Calculated properties

Within HSE06 hybrid DFT, w-boron arsenide is found to have a computed smallest direct gap of 2.98 eV and a computed Eg^SOC of 1.70 eV. In experiments on BAs (F-43m), the band gap is 1.8 eV (approximate value). In experiments on BAs (zinc blende, F-43m), the smallest direct gap is 4.12 eV (300 K, spectroscopic ellipsometry).
Within HSE06 hybrid DFT, SnSbF7 (space group P-1) is found to have a computed smallest direct gap of 4.77 eV.